DFT results

| compound | symmetry | system | theory | remark | result | observed |
|---|---|---|---|---|---|---|
| H<sub>4</sub>Hg<sub>2</sub>N<sub>2</sub>BrCl | Pmm2 | -1.2% equibiaxial strain in (001) | HSE06 | - | a-axis length 4.453 angstrom; unit cell dimension b 6.782 angstrom; lattice constant c 5.395 angstrom; calculated density 5.592 g cm⁻³; avg. NN distance r<sub>NN</sub> 1.527 angstrom; shortest H nearest-neighbour distance 1.022 angstrom | - |
| Fe<sub>5</sub>CoNi | R3m | - | PBEsol | doubtful | a-axis length 2.424 angstrom; lattice constant c 41.87 angstrom; calculated density 9.277 g cm⁻³; avg. NN distance r<sub>NN</sub> 2.420 angstrom | - |
| Mn<sub>2</sub>Fe<sub>4</sub>CoNi<sub>5</sub> | Pmm2 | uniaxial strain ∥ [010]: -0.5% | PBEsol | - | a-axis length 2.453 angstrom; unit cell dimension b 3.499 angstrom; lattice constant c 14.75 angstrom; calculated density 8.991 g cm⁻³; avg. NN distance r<sub>NN</sub> 2.433 angstrom; shortest Co nearest-neighbour distance 2.401 angstrom | - |
| CaYAg2Ga4 | Amm2 | -4.5% uniaxial strain along [100] | r²SCAN | - | a-axis length 6.334 angstrom; unit cell dimension b 4.625 angstrom; lattice constant c 10.47 angstrom; calculated density 6.752 g cm⁻³; avg. NN distance r<sub>NN</sub> 2.685 angstrom; shortest Y nearest-neighbour distance 3.001 angstrom | - |
| orthorhombic BeHgZn3Te5 | Imm2, No. 44 | - | PBEsol | - | a-axis length 4.279 angstrom; unit cell dimension b 4.279 angstrom; lattice constant c 30.54 angstrom; calculated density 6.198 g cm⁻³; avg. NN distance r<sub>NN</sub> 2.599 angstrom | - |
| C<sub>3</sub>H<sub>6</sub>NSb | C2/c | under 4 GPa pressure | r2SCAN+D3(BJ) | - | a-axis length 10.24 angstrom; unit cell dimension b 5.898 angstrom; lattice constant c 14.83 angstrom; calculated density 2.811 g cm⁻³; avg. NN distance r<sub>NN</sub> 1.192 angstrom; shortest H nearest-neighbour distance 1.083 angstrom | C3H6NSb (C2/c): a = 11.313, b = 6.175, c = 16.701 Å (single crystal, 173 K, single-crystal X-ray diffraction, on the paper's own axes) |
| Rh<sub>8</sub>Fe | I4/mmm | under 4 GPa pressure | r²SCAN | - | a-axis length 8.009 angstrom; lattice constant c 3.773 angstrom; calculated density 12.06 g cm⁻³; avg. NN distance r<sub>NN</sub> 2.653 angstrom; ⟨d<sub>NN</sub>⟩ (Fe site, 12-fold coordination) 2.658 angstrom | - |
| Pb<sub>7</sub>S<sub>5</sub>Se<sub>2</sub> | R-3m | under 4 GPa pressure | r²SCAN | - | a-axis length 4.178 angstrom; lattice constant c 71.59 angstrom; calculated density 8.142 g cm⁻³; avg. NN distance r<sub>NN</sub> 2.947 angstrom | - |
| GeI<sub>3</sub>F | Pnma | under 4.5 GPa pressure | r2SCAN+D3(BJ) | - | a-axis length 8.415 angstrom; unit cell dimension b 10.62 angstrom; lattice constant c 6.612 angstrom; calculated density 5.307 g cm⁻³; avg. NN distance r<sub>NN</sub> 2.180 angstrom; avg. 1NN shell distance (Ge site) 1.744 angstrom | - |
| praseodymium oxysulphide | P-3m1 | +0.5% equibiaxial strain in (11-20) | PBEsol | - | a-axis length 3.895 angstrom; lattice constant c 6.713 angstrom; calculated density 6.538 g cm⁻³; avg. NN distance r<sub>NN</sub> 2.442 angstrom; shortest Pr nearest-neighbour distance 2.323 angstrom; maximum first-shell Pr–neighbour separation r<sub>max</sub> 2.357 angstrom | unstrained Pr2O2S (hexagonal, P-3m1): a = 3.974, c = 6.825 Å, density = 6.16 g/cm³ |
| NaClF | I4/mmm | +0.8% equibiaxial strain in (110) | HSE06 | - | a-axis length 3.374 angstrom; lattice constant c 18.98 angstrom; calculated density 2.381 g cm⁻³; avg. NN distance r<sub>NN</sub> 2.194 angstrom; shortest Na nearest-neighbour distance 2.297 angstrom; maximum first-shell Na–neighbour separation r<sub>max</sub> 2.403 angstrom | - |
| Pt<sub>5</sub>Al<sub>6</sub> | Immm | - | r²SCAN | - | a-axis length 4.208 angstrom; unit cell dimension b 6.260 angstrom; lattice constant c 12.61 angstrom; calculated density 11.37 g cm⁻³; avg. NN distance r<sub>NN</sub> 2.573 angstrom | - |